DFT results

Ac2O3 (P-3m1) / DD-r2SCANH with spin-orbit coupling / computed band gap 5.75 eV
CaIn<sub>2</sub>I<sub>8</sub> (C2/m, #12) / HSE06 / computed band gap 2.65 eV
Pb<sub>2</sub>Bi<sub>2</sub>Se<sub>5</sub> (Pnma, #62) / HSE06 / computed band gap 0.97 eV
Li<sub>4</sub>Ca<sub>3</sub>P<sub>4</sub> (Immm, #71) / HSE06 / computed band gap 0.57 eV
CaGdAlO4 (I4mm) / HSE06 / computed band gap 4.98 eV; vs expt.: CaGdAlO4 (I4/mmm): band gap = 4.5 eV (single crystal)
PSe (P2<sub>1</sub>/c, #14) / r2SCAN+rVV10 / computed band gap 2.30 eV
Cu<sub>4</sub>Al<sub>4</sub>(SO<sub>4</sub>)<sub>7</sub>(SeO<sub>4</sub>) (Cm, #8) / r2SCANh / computed band gap 3.45 eV
Ca<sub>3</sub>NF<sub>3</sub> (Pm-3m, #221) / HSE06 / computed band gap 3.41 eV
Ba<sub>3</sub>RhZn<sub>3</sub> (C2/m, #12) / r2SCAN / computed band gap 0.00 eV
Ti<sub>2</sub>Ir<sub>3</sub>Si<sub>4</sub> (Cmce, #64) / r2SCAN / computed band gap 0.00 eV
Ba2InO3F (P4/nmm) / HSE06 / computed band gap 3.63 eV; vs expt.: band gap = 4.28 eV (powder, diffuse reflectance)
SnGeO4 (I41md) / an optimally tuned hybrid with spin-orbit coupling / computed band gap 3.74 eV
RaSiO<sub>3</sub> (P2<sub>1</sub>2<sub>1</sub>2<sub>1</sub>, #19) / HSE06 / computed band gap 5.76 eV
ZrS<sub>2</sub> (P-3m1, #164) / HSE06+D3 / computed band gap 1.38 eV; vs expt.: band gap = 1.82 eV
Li<sub>2</sub>GeF<sub>6</sub> (P4<sub>2</sub>/mnm, #136) / r2SCAN+rVV10 / computed band gap 7.26 eV
Tc<sub>4</sub>Fe<sub>3</sub>Ga<sub>2</sub> (P-1, #2), no spin / r2SCAN / computed band gap 0.00 eV